Sn2SiGeSe8 in Pmmm was studied in DFT (r2SCAN), where its density equals 5.280 g/cm³, its mean distance to the nearest neighbour equals 2.558 Å, its lattice constant a equals 3.809 Å, its lattice constant b equals 8.845 Å, its lattice constant c equals 9.054 Å and its mean distance from the Se site to its first shell of neighbours equals 2.627 Å. Within DFT (PBE), MgO₆Zn₅ in #157 (-1% biaxial strain parallel to (101̄0)) is found to have a lattice constant c of 5.224 Å, a density of 5.074 g/cm³, a mean distance to the nearest neighbour of 1.989 Å, a shortest distance from O to its first shell of neighbours of 1.979 Å, a longest distance from O to its first shell of neighbours of 2.008 Å and a strain normal to the (10-10) plane of 1.083 %. Within DFT (PBE), CSn in #156 is found to have a volume of 16.4 Å³/atom. ordered Ta₀.₅Nb₀.₅C in #187 was studied in DFT (PBE), where its volume equals 11.6 Å³/atom. Within DFT (PBE), Ba₂O₆SnTa in #123 is found to have a density of states within about 0.2 eV of the Fermi level of 0.092 states/eV per atom. GeSiN2O in Cc was studied in DFT (r2SCAN), where its calculated smallest direct gap equals 4.410 eV. O₆Si₂Ti in #21 (ε_[100] = -2%, uniaxial) was studied in PET-OMat-S+D3(BJ) (machine-learned potential), where its volume equals 15.7 Å³/atom. Within PET-MAD-S 1.6 (machine-learned potential), wurtzite CdSe (-1.6% biaxial strain parallel to (0001)) (remark: without LO-TO splitting) is found to have a highest zone-center phonon of 189 cm-1. Al₃Ga₂InN₆ in #156 (-3% strain along the [0001] axis, no transverse cell relaxation) was studied in PBE+D3(BJ), where its calculated band gap equals 1.46 eV. Within DFT-LDA, CuBaH3 in Pm-3m is found to have a volume of 11.1 Å³/atom. CaPd₂Si₂ in #139 was studied in DFT (r2SCAN), where its density of states within about 0.2 eV of the Fermi level equals 0.522 states/eV per atom. Ni₃Sb₂Sn₂ in #8 (-1.6% biaxial strain parallel to (001)) was studied in DFT (PBEsol), where its volume equals 17.5 Å³/atom. InScTe₃ in #156 was studied in GW (G₀W₀@PBE), where its calculated smallest direct gap equals 1.268 eV. HfO2 in Pca21 was studied in WC (remark: doubtful: it includes the strain energy of another functional's geometry), where its energy relative to the Pbca structure equals 10.05 meV/atom. Within DFT (r2SCAN), Ga₂InSb₃ in #156 is found to have a formation energy of -0.22 eV/atom. rutile O₂Sn in #136 (ε_biax = +3.6% in the (001) plane, all other strains zero) was studied in DFT (PBEsol), where its energy relative to the unstrained cell equals 32.22 meV/atom and its mean in-plane stress, positive in tension equals 11.02 GPa. A 2D slab of ordered SnS₁.₂₅Se₀.₇₅ (isotropic in-plane strain of +4.8%) was studied in DFT (PBEsol) (remark: doubtful), where its ionization potential equals 6.52 eV. AsBi₂ClSc₂ in #156 was studied in r2SCAN+D3(BJ), where its volume equals 26.3 Å³/atom. CdZn2S2Se in Imm2 was studied in PET-MAD-S 1.6 (machine-learned potential), where its volume equals 22.4 Å³/atom. Within DFT (r2SCAN), AlBNP in #8 (ε_[001] = +0.5%, uniaxial) is found to have a longest distance from B to its first shell of neighbours of 1.974 Å and a mean transverse strain of -0.132 %. Ba₂O₆SnTi in #99 (under +3% shear between [001] and [100]) was studied in DFT (PBEsol) (remark: doubtful), where its hole mass (harmonic mean over directions) equals 1.113 m_e. Within PET-OMAD-S (machine-learned potential), Ag₅As in #155 (ε_biax = +1.6% in the (0001) plane, all other strains zero) is found to have an energy relative to the unstrained cell of 6.907 meV/atom and a mean in-plane stress, positive in tension of 4.334 GPa. Within hybrid DFT (HSE06), Ge₃O₈Zr in #47 is found to have a calculated smallest direct gap of 2.632 eV. AuBiO₆V₂ in #25 was studied in DFT (PBE), where its density of states within about 0.2 eV of the Fermi level equals 0.379 states/eV per atom, its spin polarisation near the Fermi level equals 53.46 % and its largest spin moment on one atom equals 0.490 μB. In the lab, CuI (F-43m) shows a volume of 27.74 Å³/atom (diffraction). Within PET-OMAD-S+D3(BJ) (machine-learned potential), anti-litharge CuI is found to have a volume of 23.2 Å³/atom. Experiment gives unstrained InP (F-43m) a band gap of 1.35 eV (300 K). Within WC, zinc-blende InP in #216 (ε_[111] = +1%, uniaxial) is found to have a calculated smallest direct gap of 0.470 eV. Within DFT (PBEsol), TiO2-II in Pbcn (+1% uniaxial strain along [001], other dimensions held) is found to have a mean distance to the nearest neighbour of 1.872 Å, a shortest distance from Ti to its first shell of neighbours of 1.872 Å and a longest distance from Ti to its first shell of neighbours of 2.088 Å. As measured, O2Si (P42/mnm) at ambient pressure has an optical gap of 8.75 eV (single crystal, 290 K, optical absorption threshold). stishovite (O₂Si) in #136 (at p = 5 GPa) was studied in PBE0, where its calculated band gap equals 8.51 eV. A 2D slab of GeSSb₂Te₃ (uniaxial strain of +3% in the sheet plane, transverse to the shortest primitive vector) was studied in GLLB-SC, where its electron effective mass equals 0.19 m_e. Pb2Hg3S4Se in Imm2 was studied in PET-OMat-S (machine-learned potential) (remark: without LO-TO splitting), where its highest zone-center phonon equals 235 cm-1. Nb₂NiSi₈Ti₅ in #6 (+2% biaxial strain parallel to (001)) was studied in PET-OMat-S (machine-learned potential), where its volume equals 15.2 Å³/atom. Within PET-OMat-S (machine-learned potential), AsC₂ClCo₄ in #187 (at p = 8 GPa) is found to have a volume of 10.5 Å³/atom.